## Rb2HfBr4I2 in C2/m, #12
N12 results
calculated electronic band gap: 2.73 eV

## AgBiOSe in P4/nmm, #129, +3% (110) biaxial strain
MN12-SX results
calculated electronic band gap: 1.14 eV
observed: unstrained AgBiOSe (P4/nmm): band gap = 0.96 eV (powder, optical characterization)

## Rb4TeSe in P4/mmm
GGA-PBEsol results
calculated electronic band gap: 1.80 eV

## Cs3NbSe3Te in R3m, #160
DD-r2SCANH results
calculated electronic band gap: 3.58 eV